Computed values

According to PBEsol, CuHg2GaTeS3 (Cm, #8) has a formation energy of -0.32 eV per atom. At the HSE06 level, AlB6N4P3 (R3m, #160) (under biaxial strain of +3% in the (0001) plane) shows a calculated smallest direct gap of 1.710 eV, an energy relative to the unstrained cell of 25.88 meV/atom and a mean in-plane stress, positive in tension of 14.50 GPa. At the PBEsol level, K3H2F (P-3m1) (remark: without LO-TO splitting) shows a highest zone-center phonon of 794 cm⁻¹. At the r2SCAN+rVV10 level, LaMgNi2Ga2 (P-3m1, #164) (at p = 3 GPa) shows a density of states within about 0.2 eV of the Fermi level of 0.551 states/eV per atom. At the r2SCAN level, Ta3Mn (P4/mmm) (remark: without LO-TO splitting) shows a highest zone-center phonon of 213 cm⁻¹. According to r2SCAN, MgCd4S2Se3 (Imm2, #44) (under biaxial strain of +1.5% in the (001) plane) has a lowest optical phonon at the zone centre (negative if imaginary) of 37.69 cm⁻¹, a mean electronic relative permittivity of 5.635 and a long-wavelength refractive index (mean over directions) of 2.374. According to PET-OMat-S (machine-learned potential), TaWMo4 (P-3m1, #164) has a shear modulus (Hill average) of 106.2 GPa, a Young's modulus (Hill average) of 279.0 GPa, an elastic constant C11 of 384.4 GPa, an elastic constant C12 of 174.4 GPa, an elastic constant C13 of 189.3 GPa and an elastic constant C33 of 368.1 GPa. According to sX-LDA, PbSe2 (I4/mcm) (+0.75% uniaxial strain along [100]) has a volume of 25.9 Å³ per atom. At the PET-OMat-S (machine-learned potential) level, GaAlN2 (P4/nmm, #129) (at p = 8 GPa) shows a mean lattice thermal conductivity at 300 K of 19.74 W/(m K), a lattice thermal conductivity across the c axis at 300 K of 20.87 W/(m K), a lattice thermal conductivity along the c axis at 300 K of 17.49 W/(m K) and a mean lattice thermal conductivity at 300 K with a single isotope of each element of 19.88 W/(m K). According to PBEsol, SbTaO4 (Cmc21, #36) has a bulk modulus of 78 GPa. According to PET-OMat-S (machine-learned potential), MgCdSi2Sb3P (P1, #1) has a bulk modulus of 48 GPa. According to rVV10, CF5NS2 (P-1) (at 4 GPa) has a lowest optical phonon at the zone centre (negative if imaginary) of 60.40 cm⁻¹. At the revPBE0+SOC level, Al4GaN5 (Immm, #71) (-3.6% biaxial strain parallel to (001), zero out-of-plane strain) shows a calculated smallest direct gap of 5.658 eV. At the r2SCAN-L level, Ni2PdSe4 (Cmmm) shows a density of states within about 0.4 eV of the Fermi level of 0.659 states/eV per atom. According to PBEsol, In3GaO6 (R3, #146) has a static dielectric constant of 14.1. According to DD-RSH-CAM, SrSiF6 (R-3, #148) (in the CaSiF6 lattice) has a calculated band gap of 14.95 eV. At the r2SCAN level, Ca3SiO (Imma) (-3.6% uniaxial strain along [010]) (remark: without LO-TO splitting) shows a highest zone-center phonon of 463 cm⁻¹. At the SevenNet-l3i5 (machine-learned potential) level, LiAgCu (P3m1, #156) (remark: without LO-TO splitting) shows a highest zone-center phonon of 414 cm⁻¹. At the PBEsol level, Mg4HgZnO6 (P-3m1, #164) shows a hole mass (harmonic mean over directions) of 1.181 m_e and a median energy of the optical transitions of 7.266 eV. At the HSE06 level, Pb3HgSn2Te6 (Amm2, #38) shows a volume of 32.9 Å³ per atom. At the HSE06 level, Ca3MgCuAg (I4/mmm) shows a volume of 27.3 Å³ per atom. According to HSE06, In4AsPSb2 (I-4, #82) has a calculated band gap of 0.49 eV. At the LAK level, Pt4Sn3SiS4 (P1, #1) (remark: doubtful: it includes the strain energy of another functional's geometry) shows an energy of mixing from PtSiS and PtSnS in the Pca21 structure of 29.52 meV/atom. At the PBEsol level, Ag4Au2TaNbS8 (P-4m2, #115) shows a static dielectric constant of 6.2. At the HSE06 level, VRh (P2/m, #10) (under biaxial strain of +1% in the (001) plane) shows a density of states within about 0.2 eV of the Fermi level of 0.446 states/eV per atom, an energy relative to the unstrained cell of 3.095 meV/atom and a mean in-plane stress, positive in tension of 3.938 GPa. At the PBEsol level, Ti3GeTe8 (P2, #3) shows a transverse speed of sound in a polycrystal of 1.851 km/s and an elastic Debye temperature of 206.6 K. In experiments on Ca3NP (Pm-3m), the volume is 21.16 Å³/atom (diffraction). According to r2SCAN, Ca3NP (P63/mmc) has a volume of 21.2 Å³ per atom. According to HISS, Pd2Si (Immm, #71) (in the Cu2Si lattice) has a density of states within about 0.2 eV of the Fermi level of 0.296 states/eV per atom and a mean Fermi velocity of 10.62 10⁵ m/s. According to PBEsol, InGaSTe2 (Cc, #9) (-1.5% biaxial strain parallel to (001), zero out-of-plane strain) (remark: doubtful) has a static dielectric constant of 13.8. According to PET-OMat-S (machine-learned potential), layered LiCrO2 (R-3m) has a highest zone-centre vibration of the computed cell of 565.2 cm⁻¹. At the r2SCAN level, Ti4InN2S (P-6m2, #187) shows a lattice constant a of 3.133 Å, a lattice constant c of 12.47 Å, a density of 5.737 g/cm³ and a mean distance to the nearest neighbour of 2.258 Å. At the PET-MAD-S 1.6 (machine-learned potential) level, NbTa2W3 (P4/mmm, #123) shows a lowest optical phonon at the zone centre (negative if imaginary) of 68.68 cm⁻¹.